According to r²SCAN, orthorhombic Ag2ZnGeS2Te2 (space group Fmm2) has an average volume per atom of 25.8 Å³ per atom.
According to PBEsol, triclinic scandium dioxide (space group P-1) has an average volume per atom of 10.8 Å³ per atom.
According to PET-OMat-S+D3(BJ) (machine-learned potential), KLi5Bi2 (space group P3m1) has an average volume per atom of 24.3 Å³ per atom.
At the PBEsol level, tetragonal YRu2GeSi (space group I4mm) shows an average volume per atom of 16.8 Å³ per atom.
According to r2SCAN+rVV10, trigonal WSn3S6Te2 (space group P3m1) has an average volume per atom of 23.4 Å³ per atom.
At the MACE-MPA-0 (machine-learned potential) level, trigonal Pb2SnS2Te (space group P-3m1) shows an average volume per atom of 29.1 Å³ per atom.
At the r2SCAN+D4 level, AsSeCl (space group P3m1) shows an average volume per atom of 24.1 Å³ per atom.
According to PET-MAD-S 1.6+D3(BJ) (machine-learned potential), rhombohedral barium tungsten oxide Ba3W2O9 (space group R-3m) has an average volume per atom of 14.0 Å³ per atom. Experiment gives Ba3W2O9 (R-3c) a volume of 14.77 Å³/atom (diffraction).
At the r²SCAN level, triclinic tin lead oxide Sn3Pb5O12 (space group P1) (-0.5% biaxial strain in the (001) plane) shows an average volume per atom of 14.8 Å³ per atom.
At the r2SCAN+rVV10 level, monoclinic ruthenium tribromide (space group C2/m) shows an average volume per atom of 25.8 Å³ per atom. Experiment gives RuBr3 (P63/mcm) a volume of 26.69 Å³/atom (293 K, diffraction).
According to r²SCAN, triclinic CdInAlSe3Te (space group P1) (+3.6% uniaxial strain along [100]) has an average volume per atom of 29.6 Å³ per atom.
At the BEEF-vdW level, orthorhombic strontium copper oxide SrCu2O3 (space group Pmmn) (-1.5% uniaxial strain along [001]) shows an average volume per atom of 13.8 Å³ per atom.
According to MACE-MPA-0 (machine-learned potential), orthorhombic Ti3Ni3In2Ga intermetallic (space group Amm2) has an average volume per atom of 15.5 Å³ per atom.
At the PET-OMat-S (machine-learned potential) level, ZrRuAg2 (space group P4/mmm) shows an average volume per atom of 17.2 Å³ per atom.
At the PBEsol level, rhombohedral Cu3NbSe3Te (space group R3m) shows an average volume per atom of 22.6 Å³ per atom.
According to PBEsol, tetragonal Rb2MgSiSe4 (space group I-42m) has an average volume per atom of 27.8 Å³ per atom.